Simulation summary

At the revPBE+D3 level, zinc hexafluorostannate (space group Pm) ((100)-plane biaxial strain: +2%) shows an electron band mass of 0.48 mₑ. At the PBE level, ordered Si0.5Ge0.25Sn0.25 (space group R3m) (ε_[0001] = -1%, uniaxial) shows a density of states N(E) averaged over approximately EF ± 0.2 eV of 0.054 states/eV per atom. According to PBEsol, Ba2TiSnO6 (space group Fm-3m) ((001)-plane biaxial strain: +0.8%) has a strain energy of 1.520 meV/atom and a mean in-plane stress σ∥ (positive = tensile) of 2.526 GPa. According to PET-OMAD-S (machine-learned potential), Pb2SO5 (space group C2/m) (+1% biaxial strain in the (001) plane) has a V/N of 15.7 A^3/atom. Experiment gives unstrained Pb2SO5 (C2/m) a volume of 15.61 Å³/atom (diffraction). At the r2SCAN level, AuInSn3 (space group Cc) (remark: doubtful: it includes the strain energy of another functional's geometry) shows a formation energy per atom of -0.02 eV per atom. At the PBE level, a 2D sheet of ordered In0.75Ga0.25Te (biaxial strain ε∥ = +1.5%) shows an electron affinity (EA) of 4.30 eV. At the rVV10 level, a sheet of GeSb2Se2Te2 (+2% uniaxial strain in its plane, at right angles to a shortest lattice vector, other dimensions held) (remark: doubtful: the gap is so narrow that the bands may be inverted) shows an electron band mass of 0.10 mₑ. At the LDA level, Cs2PbZnBr6 (space group Pmm2) shows an a-axis length of 5.668 angstrom, a b lattice parameter of 10.06 angstrom, a lattice constant c of 5.898 angstrom, a ρ_calc of 5.024 g/cm3 and an average nearest-neighbour interatomic distance of 2.813 angstrom. According to r2SCAN, Ba4MgZr5O15 (space group Cmmm) has an electron band mass of 0.89 mₑ. At the PET-OMat-S+D3(BJ) (machine-learned potential) level, tantalum(V) oxide (space group Cmmm) (ε_[001] = -0.8%, uniaxial) shows a V/N of 13.9 A^3/atom. Experiment gives unstrained Ta2O5 (Pmmm) a volume of 12.73 Å³/atom (diffraction). At the PBE level, GaAl2 (space group Cmcm) shows a V/N of 17.1 A^3/atom. According to PET-OMat-S (machine-learned potential), CaFeCoP2 (space group I-4m2) (remark: without LO-TO splitting) has a highest phonon wavenumber at q = 0 (without LO–TO splitting) of 390 cm⁻¹. According to PBEsol, ordered Cd0.25Hg0.25Zn0.5S (space group P3m1) has a formation energy per atom of -0.59 eV per atom. At the PET-OMat-S (machine-learned potential) level, Ti2CGa MAX phase (space group P63/mmc) shows a V/N of 13.8 A^3/atom. According to PBEsol, zinc-blende beryllium sulphide (space group F-43m) (ε_[001] = +0.75%, uniaxial) has a V/N of 14.2 A^3/atom. According to PBEsol, Nb3CrN4 (space group Imm2) ((010)-plane biaxial strain: -1.5%) has a N(EF) of 0.363 states/eV per atom, a strain energy of 10.50 meV/atom and a mean in-plane stress σ∥ (positive = tensile) of -11.46 GPa. At the PBEsol level, ThFe2 (space group Fd-3m) (without spin polarization) shows an a-axis length of 7.153 angstrom, a ρ_calc of 12.48 g/cm3 and an average nearest-neighbour interatomic distance of 2.674 angstrom. At the r2SCAN level, CrTi3ZrN5 (space group I4mm) shows a total magnetic moment per atom of 0.25 μB per atom. At the PBE level, a 2D sheet of Sb2STe2 (biaxial strain ε∥ = +2.4%) (remark: doubtful) shows a hole eff. mass (directional harmonic avg.) of 0.940 mₑ. According to PBE, InBAsSb (space group Pmm2) has a density of states N(E) averaged over approximately EF ± 0.2 eV of 0.482 states/eV per atom and an average electron speed at the Fermi level of 6.569 10⁵ m/s. According to PBE, YLuTa2O8 (space group C2) ((001)-plane biaxial strain: -1.2%) has an electron band mass of 1.48 mₑ. According to PBE, Eu3CdO4 (space group Pm-3m) has a V/N of 16.0 A^3/atom. According to PET-OMat-S (machine-learned potential), Mn2PtPd5 (space group P4/mmm) has a formation energy per atom of -0.27 eV per atom. According to PBEsol, aluminum nitride (at the lattice parameters of GaN) has a static dielectric constant κ of 9.6. Experimentally, unstrained AlN (wurtzite, P63mc) has a static permittivity of 9.14.